Computed values

- Cd in Fm-3m: PET-OMAD-S (machine-learned potential) atomic volume 20.7 Å³ per atom; vs expt.: Cd (P63/mmc): volume 21.59 Å³/atom (diffraction)
- beta-SrBr₂ in Fm3̄m, #225: DFT-PBE atomic volume 34.4 Å³ per atom; vs expt.: SrBr2 (P4/n): volume 32.22 Å³/atom (diffraction)
- RuSn₂ in I4/mcm, #140: PET-MAD-S 1.6 (machine-learned potential) atomic volume 19.5 Å³ per atom; vs expt.: volume 19.37 Å³/atom (diffraction)
- H2YGaO4 in Pm, -3% biaxial strain in the (001) plane: PET-MAD-S 1.6 (machine-learned potential) atomic volume 9.3 Å³ per atom
- HfZrTiN3 in P3m1: MACE-MPA-0 (machine-learned potential) atomic volume 11.2 Å³ per atom
- wurtzite CdTe: CHGNet 0.3.0 (machine-learned potential) atomic volume 36.6 Å³ per atom; vs expt.: CdTe (F-43m): volume 34.01 Å³/atom (diffraction)
- rock-salt InN: PW91 atomic volume 12.9 Å³ per atom; vs expt.: InN (P63mc): volume 15.39 Å³/atom (diffraction)
- MoSTe in R3m, #160: PBE+D3(BJ) atomic volume 20.1 Å³ per atom